| Compound | Symmetry | Case | Method | Remark | Result | observed |
|---|---|---|---|---|---|---|
| L21 SnCuRh2 | - | (001) plane strained biaxially by +2.4% | DFT (PBEsol) | - | lowest optical phonon at the zone centre (negative if imaginary) 147.3 cm⁻¹ | - |
| germanium telluride (GeTe) | P63/mmc | - | CHGNet 0.3.0 (machine-learned potential) | - | energy relative to the rocksalt structure 25.30 meV/atom | - |
| Al2Zr6CO | C2/m | (001) plane strained biaxially by +1.2% | DFT-LDA | - | density of states within about 0.2 eV of the Fermi level 0.645 states/eV per atom; energy relative to the unstrained cell 4.093 meV/atom; mean in-plane stress, positive in tension 3.128 GPa | - |
| TiSiO4 | F-43m | - | DFT (PBEsol) | - | calculated smallest direct gap 4.326 eV | - |
| SnWSe4 | P-6m2 | (0001) plane strained biaxially by -1.2% | LAK | - | density of states within about 0.2 eV of the Fermi level 0.259 states/eV per atom | - |
| Al2Ru | I4/mmm | at a pressure of 20 GPa | DFT (PBEsol) | - | change in volume -8.748 % | - |
| InScO3 | R32 | - | MACE-MPA-0 (machine-learned potential) | - | formation energy -2.7 eV per atom | - |
| ZnMg2Cd2Te5 | R3m | - | DFT-LDA | - | formation energy -0.5 eV per atom | - |
| Zn2Sc3AlO8 | R-3m | - | DFT (PBE) | - | mean electron effective mass 0.39 electron masses | - |
| Ni4HCl | P-1 | on the lattice of V4HCl | DFT (PBEsol) | - | calculated band gap 0.0 eV | - |
| Sb3Ga4As7 | R3m | - | PET-MAD-S 1.6 (machine-learned potential) | doubtful: the cells may differ in a second way, such as a distortion that only some of them made, so their differences needn't come from the stated change | formation energy -0.2 eV per atom | - |
| zinc-blende AlAs | F-43m | at 2 GPa | HSE06@PBE | - | calculated band gap 2.1 eV | AlAs (F-43m) at ambient pressure: band gap 2.23 eV |
| ditungsten carbide (W2C) | P-31m | (0001) plane strained biaxially by -2.25% | WC | - | calculated band gap 0.0 eV | unstrained W2C (hexagonal): band gap 0 eV (a metal, no gap) |
| Ca2FeTaO6 | I4/m | - | DFT (PBE) | not the ground state | net magnetic moment 0.5 μB per atom | - |
| SnSiGe2 | R3m | - | PET-OMAD-S (machine-learned potential) | - | volume 25 Å³ per atom | - |
| marcasite-type osmium diantimonide | - | - | PET-MAD-S 1.6 (machine-learned potential) | - | formation energy 0.0 eV per atom | formation enthalpy -22.2 kJ/mol, or -0.0767 eV/atom (powder, high-temperature direct synthesis calorimetry) |
| Al4Ta3C6 | R-3m | - | PET-OMAD-S (machine-learned potential) | - | elastic constant C44 145.4 GPa | - |
| Mo2SrBaO6 | P4/mmm | (001) plane strained biaxially by -1.2% | PET-OMat-S (machine-learned potential) | - | volume 14 Å³ per atom | - |
| MnSnTa2O8 | C2/m | spins alternating (001) planes | DFT (PBEsol) | - | density 6.393 g/cm³; mean distance to the nearest neighbour 1.879 Å | MnSnTa2O8 (wodginite, C2/c): density 7.69 g/cm³ (single crystal, natural mineral) |
| Mo2W5 | I4/mmm | - | DFT (PBE) | - | lattice constant a 3.179 Å; lattice constant c 22.25 Å; density 16.41 g/cm³; mean distance to the nearest neighbour 2.751 Å; shortest distance from W to its first shell of neighbours 2.749 Å; longest distance from W to its first shell of neighbours 2.758 Å | - |
| SiGe2C | P-4m2 | - | optB88-vdW | - | volume 17 Å³ per atom | - |
| corundum-type rhodium(III) oxide | - | - | hybrid DFT (HSE06) | - | calculated band gap 2.5 eV | optical gap 1.22 eV (Rh2O3-I, corundum, indirect, weak transition near 830 nm, reflectance) |
| Al2Ti4CN | P-3m1 | (0001) plane strained biaxially by -1.5% | r2SCAN+rVV10 | - | calculated band gap 0.0 eV | - |
| cesium iodide (CsI) | Pm-3m | lattice fixed to that of TlI | DFT-LDA | - | calculated smallest direct gap 3.042 eV | CsI (B2 (CsCl type), Pm-3m): band gap 6.4 eV (at zero pressure) |